Calculated properties

## ordered Hg0.2Cd0.8S0.2Te0.8 (No. 160)
HSEsol results
calculated energy band gap: 0.7 eV

## Mg4TeO7 (No. 146)
rMS-RPBEl results
calculated energy band gap: 2.5 eV

## ZnAl2Se4 (I-4)
HSE results
calculated energy band gap: 3.3 eV
expt.: band gap = 3.52 eV (13 K, optical energy gap)

## CdLa2PbO6 (No. 146)
DSH results
calculated energy band gap: 3.6 eV

## Ti2MoAlC2 (P3m1)
GGA-PBEsol results
calculated energy band gap: 0.0 eV

## Li2PbGeS3Se (No. 8), -2% (010) biaxial strain
HISS results
calculated energy band gap: 3.0 eV

## Zn2GaBiO6 (R3)
HSE results
calculated energy band gap: 2.0 eV

## tetragonal zircon bismuth vanadate
revTPSS results
calculated energy band gap: 2.5 eV

## ordered InP0.5As0.25Sb0.25 (No. 156)
HSE results
calculated energy band gap: 0.0 eV

## SrAu5 (P6/mmm), on the lattice of SrPt5
LDA results
calculated energy band gap: 0.0 eV

## ordered AlP0.8Sb0.2 (No. 160), +0.5% (0001) biaxial strain
HSEsol results
calculated energy band gap: 0.5 eV

## aluminum antimonate (AlSbO4) (No. 63), constrained to the AlAsO4 lattice
GGA-PBEsol results
calculated energy band gap: 1.3 eV

## CuSnPTe (No. 160)
LAK results
calculated energy band gap: 0.0 eV

## GeAs2Te4 (No. 166), under uniaxial strain of -3.6% in the [1-100] direction
LDA results
calculated energy band gap: 0.0 eV

## tetragonal hafnium oxide
HSE results
calculated energy band gap: 6.3 eV
expt.: HfO2 (monoclinic, P21/c): band gap = 5.8 eV

## hcp silver (No. 194), +2.25% [0001]/[11-20] shear strain
HSE results
calculated energy band gap: 0.0 eV
expt.: unstrained Ag (Fm-3m): band gap = 0 eV (a metal, no gap)